- CdI2-type FeBr2 (space group P-3m1, no. 164): RPBE net magnetization 1.33 μB/atom; vs experiment: saturation moment per atom 1.416 μB (in a saturating field, 4.2 K, magnetization above the metamagnetic transition at 3.15 T)
- MnP (space group Pnma, no. 62): RPBE net magnetization 0.67 μB/atom; vs experiment: saturation moment per atom 0.65 μB (saturation moment per Mn atom)
- CoRh (space group P4/mmm, no. 123), (110) surface, 7.5 Å thin film: LDA net magnetization 0.92 μB/atom
- VSeTe (space group P-3m1, no. 164), sheet, 2-layer-thick film: LDA net magnetization 0.29 μB/atom
- O'3-NaNiO2 (space group C2/m, no. 12), (100) surface, 10.0 Å thin film: r²SCAN net magnetization 0.25 μB/atom
- MnTe (space group P63/mmc, no. 194), (11-20) surface, 6.2 Å thin film: HSEsol (remark: not the ground state) net magnetization 2.31 μB/atom
- LaMnSi2 (space group Cmcm), (001) surface, 4.0 Å film: r²SCAN net magnetization 1.01 μB/atom
- CoNi2, (0001) film, about 12 Å thick ({111} on the underlying cubic axes): LDA net magnetization 0.99 μB/atom
- InVSe4 (space group P2/m, no. 10): LDA net magnetization 0.00 μB/atom
- TiGaCl6 (space group R3), sheet, 1 layer: PBEsol net magnetization 0.12 μB/atom
- CoFe (space group Cmmm, no. 65), (100) surface, 5.6 Å thin film: r²SCAN net magnetization 2.43 μB/atom
- MnZnBr4 (space group P2/m, no. 10), sheet, 2-layer-thick film: rev-vdW-DF2 net magnetization 0.83 μB/atom
- VO2(R), (100) surface, 6.8 Å thin film: PBEsol net magnetization 0.33 μB/atom
- fcc Fe (space group Fm-3m, no. 225), (001) surface, 7.0 Å thin film: PBEsol (remark: not the ground state) net magnetization 2.56 μB/atom
- Ti3CrMo2N6 (space group P-6, no. 174): RPBE net magnetization 0.04 μB/atom
- Mn2IrPt (space group C2/m, no. 12): LDA (remark: not the ground state) net magnetization 0.62 μB/atom